Q: What does SevenNet-0 (machine-learned potential) give for HfTi2N3 (Immm)?
A: The compression modulus is 280 GPa.

Task: estimate the PET-OMat-S (machine-learned potential) result for TiWNi$_3$Al$_3$ (R3m).
Answer: atomic volume 13.5 Å^3/atom

Task: estimate the RPBE result for Al$_4$PAs$_3$ (Pmm2).
Answer: CBM effective mass 0.32 m₀

Task: estimate the PET-MAD-S 1.6 (machine-learned potential) result for MgZn5STe5 (P3m1).
Answer: softest optical mode frequency at q = 0 (negative if unstable) 24.92 cm-1

Q: What does DFT-PBE give for Al$_3$P$_2$As (P3m1)?
A: The Debye characteristic temperature from elastic data is 475.2 K.

Q: What does Tersoff (force field) give for GeSi7 (Pmm2) (at 2 GPa)?
A: The softest optical mode frequency at q = 0 (negative if unstable) is 136.4 cm-1.

Task: estimate the DFT-r2SCAN result for Y$_2$ZrSiO$_7$ (Cm).
Answer: calculated density 4.226 g/cc, mean nearest-neighbor separation 1.855 Å, cell length a 6.843 Å, b lattice parameter 9.218 Å, c-axis length 5.193 Å and conventional-cell β 101.1 degrees

Q: What does PBE+D3(BJ) give for PbHgSe$_2$ (P$\bar{6}$m2)?
A: The cell length a is 4.332 Å, the c-axis length is 16.62 Å, the calculated density is 6.955 g/cc and the mean nearest-neighbor separation is 2.723 Å.

Q: What does DFT-PBE give for PdPtS$_2$ (Pmmm) (Pmmm site ordering, fraction of unlike pairs = 33%)?
A: The relative energy E$_{rel}$ (reference: Pmm2 ordering) is 1.099 meV/atom.

Q: What does DFT-r2SCAN give for CrBr$_3$ (R$\bar{3}$)?
A: The maximum site-projected spin moment is 2.991 μB.
When CrBr3 (R-3) is measured, the ordered moment is 2.83 μB (rhombohedral BiI3 type, for Cr, polarized neutron diffraction).

Task: estimate the PET-MAD-S 1.6 (machine-learned potential) result for K$_2$ClF (P4/mmm).
Answer: ΔE$_f$ -2.50 eV per atom

Q: What does DFT (LDA) give for Tl2O3 (R-3c)?
A: The softest optical mode frequency at q = 0 (negative if unstable) is 75.58 cm-1.